DFT results

PET-MAD-S 1.6 (machine-learned potential) gives Sc6PAs5 (space group No. 12) (remark: without LO-TO splitting) a highest Γ-point phonon frequency of 274 cm⁻¹.

DFT-r2SCAN predicts that Mn3Cr5Fe3Si5 (space group R3m) (remark: doubtful: the cells may be in different spin or electronic states, so their differences needn't come from the stated change) has an average DOS within approximately ±0.4 eV of the Fermi level of 0.571 states/eV per atom.

PBEsol+D3(BJ) predicts that Ag3AuO6 (space group No. 1) has a reciprocal of the direction-averaged inverse hole effective mass of 2.794 m₀.

MACE-MPA-0 (machine-learned potential) predicts that RhCo3Ag3Au (space group No. 115) has an E_f of 0.34 eV atom⁻¹.

Measurements on Ba2In2O5 (Ima2) find an optical gap of 2.94 eV (at an unstated temperature, by diffuse reflectance spectroscopy, on a polycrystal). revTPSS predicts that Ba2In2O5 (space group Ima2) has a calculated bandgap energy of 1.01 eV.

SCAN+rVV10 gives Ta2MoSi2C5 (space group No. 156) (remark: doubtful: it includes the strain energy of another functional's geometry) an E_f of 0.11 eV atom⁻¹.

DFT (LDA) predicts that FeGaI6 (space group No. 8) (under 1 GPa) has a net magnetization of 0.62 μ_B/atom.

As measured, InAs (F-43m) has a formation enthalpy of -13.9 kcal/mol (298 K, hot-zone calorimetry). DFT-PBEsol gives wurtzite indium(III) arsenide an E_f of -0.21 eV atom⁻¹.

DFT-HSE06 predicts that CoIn2 (space group No. 70) (+0.75% [001] uniaxial strain) has an average DOS within approximately ±0.4 eV of the Fermi level of 0.443 states/eV per atom, a strain energy of 0.491 meV atom⁻¹ and an axial stress under uniaxial loading (tensile positive) of 1.155 GPa.

DFT-r2SCAN predicts that CsCl-type RhIn ((110) biaxial strain, ε = -0.5%) has a mass density of 10.99 g cm⁻³, a mean NN distance of 2.765 Å, a shortest Rh–X distance (X in the first shell) of 2.765 Å, a distance from rhodium to the furthest atom in its first coordination sphere of 2.785 Å and a (110) out-of-plane strain of 0.553 %.

DFT-HSE06 predicts that Ca2LaRuO6 (space group No. 12) has a net magnetization of 0.30 μ_B/atom.

DFT-PBEsol predicts that La3Pt2O7 (space group No. 139) has an average DOS within approximately ±0.4 eV of the Fermi level of 0.143 states/eV per atom.

DFT-r2SCAN predicts that NbMo2CrN2 (space group No. 99) ((001) biaxial strain, ε = +1%) (remark: doubtful) has a net magnetization of 0.38 μ_B/atom.

DFT-HSE06 predicts that Zr2Nb2Si3 (space group No. 12) has a calculated bandgap energy of 0.00 eV.

DFT-r2SCAN predicts that Fe2Ir4Ni3 (space group No. 12) (remark: not the ground state) has an average DOS within approximately ±0.2 eV of the Fermi level of 1.041 states/eV per atom, an electron spin polarization in an energy window around EF of -0.13 % and a maximum spin magnetic moment on a single atom of 2.924 μ_B.

DFT-HSE06 predicts that TaPt2S3Se3 (space group No. 8) has an average DOS within approximately ±0.2 eV of the Fermi level of 0.306 states/eV per atom.

HSE12 predicts that Ir2Rh4Al3Ga3 (space group No. 47) (+1.6% [100] uniaxial strain) has a calculated bandgap energy of 0.00 eV.

DFT-PBEsol predicts that Y2HfZrZn12 (space group No. 187) has an average DOS within approximately ±0.4 eV of the Fermi level of 0.428 states/eV per atom.

PET-OMat-S (machine-learned potential) gives TaVSi3C5 (space group P3m1) an E_f of -0.05 eV atom⁻¹.

When C5H6N2O4 (P-1) is measured, the volume is 9.88 Å³/atom (293 K, diffraction). r²SCAN+D3(BJ) gives C5H6N2O4 (space group P-1) a V/N of 9.2 Å^3/atom.

DFT-r2SCAN gives Cd2Hg3Se2TeS2 (space group No. 6) an E_f of -0.39 eV atom⁻¹.

DFT-HSE06 predicts that BaAg2GaSe4 (space group No. 121) has an average DOS within approximately ±0.2 eV of the Fermi level of 0.334 states/eV per atom.

DFT-PBEsol gives Pb3Hg2S4Se (space group No. 119) an effective mass of electrons of 0.69 m₀.

DFT-r2SCAN gives Cr2Pd3Ir3 (space group Fmmm) a net magnetization of 0.52 μ_B/atom.

DFT-HSE06 predicts that Ba2SrCaS4 (space group No. 10) has a calculated bandgap energy of 3.14 eV.

LMBJ predicts that Mg2AgGaTe3Se (space group No. 8) has a reciprocal of the direction-averaged inverse hole effective mass of 0.630 m₀.

DFT-PBEsol gives ScMo2AlIn3 (space group Cmmm) (Cmmm order with 25% unlike pairs) an average DOS within approximately ±0.4 eV of the Fermi level of 0.572 states/eV per atom and an energy relative to the ordered Fmm2 structure of -10.30 meV atom⁻¹.

evGW@r²SCAN predicts that InGa2TeSe2 (space group P3m1) (-2% biaxial strain in the (0001) plane) has a calculated bandgap energy of 1.78 eV.

r²SCAN+rVV10 predicts that GeSn2S3Se3 (space group No. 146) (at the lattice parameters of HfSn2S3Se3) has a mean NN distance of 2.546 Å and an average distance from the Ge site to its 6 nearest neighbors of 2.530 Å.

DFT-PBEsol gives LaCoAl6 (space group No. 123) an average DOS within approximately ±0.2 eV of the Fermi level of 0.416 states/eV per atom, a Hill shear modulus of 54.99 GPa, a Young's modulus (Voigt–Reuss–Hill average) of 137.4 GPa, a C11 of 159.4 GPa, a C12 of 54.82 GPa and a C13 of 58.20 GPa.

DFT-PBEsol predicts that Cd2Zn4S5Te (space group P3) (-4.5% biaxial strain in the (0001) plane) has a reciprocal of the direction-averaged inverse hole effective mass of 0.343 m₀, a strain energy of 38.61 meV atom⁻¹ and a mean biaxial stress (tension positive) of -6.165 GPa.

DFT-PBEsol gives CrFe5Al4 (space group No. 123) (+2.25% [001] uniaxial strain) (remark: doubtful) an average DOS within approximately ±0.2 eV of the Fermi level of 1.020 states/eV per atom and an electron spin polarization in an energy window around EF of -50.60 %.